Computed values

1. hcp Re, pressure: 10 GPa: DFT-LDA V/N 14.0 Å^3/atom; vs experiment: Re (P63/mmc) at ambient pressure: volume 14.71 Å³/atom (diffraction)
2. corundum-type Ti₂O₃ (R-3c, rhombohedral): r2SCAN meta-GGA calculated bandgap energy 0.00 eV; vs experiment: band gap 0.1 eV (α, approximate value)
3. ordered In₀.₅Ga₀.₅Se, free-standing 2D crystal: rSCAN (remark: doubtful) VBM depth below vacuum 6.32 eV
4. orthorhombic CrTa₂CN₂ (Imm2, orthorhombic): DFT (PBEsol) calculated bandgap energy 0.00 eV
5. monoclinic HfSi₅N₈ (Pm, monoclinic): r2SCAN meta-GGA (remark: doubtful) electron effective mass 1.43 mₑ
6. tetragonal PtCuAl₄ (I422, tetragonal): RPBE V/N 16.0 Å^3/atom
7. rock salt CsBr, under biaxial strain of -4.5% in the (001) plane: MACE-MPA-0 (machine-learned potential) strain energy E_s 20.54 meV atom⁻¹, avg. in-plane stress (+ = tension) -1.740 GPa
8. tetragonal SrCaCu₂O₄ (P4/mmm, tetragonal): DFT (PBEsol) V/N 12.3 Å^3/atom
9. triclinic CuAlPt₂F₁₂ (P-1, triclinic): PET-MAD-S 1.6 (machine-learned potential) lowest zone-center optical phonon frequency (negative if imaginary) 81.56 cm-1
10. orthorhombic HfTa₂Si₆ (C222, orthorhombic): DFT (PBE) mean density of states in a window of roughly ±0.2 eV centred on E_F 0.214 states/eV per atom
11. trigonal GaAl₂PAs₂ (P3m1, trigonal), ε_[0001] = -0.5%, uniaxial: SevenNet-l3i5 (machine-learned potential) V/N 22.5 Å^3/atom
12. orthorhombic In₃GaSb₂P₂ (Cmm2, orthorhombic), pressure: 3 GPa: DFT (PBEsol) (remark: without LO-TO splitting) top zone-centre optical mode 316 cm-1
13. Pb4SnSe5 (I4/mmm), +1.6% uniaxial strain along [001]: HSE06 hybrid DFT calculated lowest direct bandgap 0.525 eV
14. rhombohedral ordered Zn₃P₀.₅As₁.₅ (R-3m, rhombohedral): DFT (PBEsol) V/N 19.4 Å^3/atom
15. orthorhombic Zn₃PSb (Pmm2, orthorhombic), +2.4% equibiaxial strain in (001), other strain components zero: DFT-LDA mean density of states in a window of roughly ±0.2 eV centred on E_F 0.170 states/eV per atom, avg. in-plane stress (+ = tension) 3.352 GPa
16. rhombohedral ReNa₂Cl₆ (R-3, rhombohedral): rVV10 (remark: not the ground state) bulk modulus B 19 GPa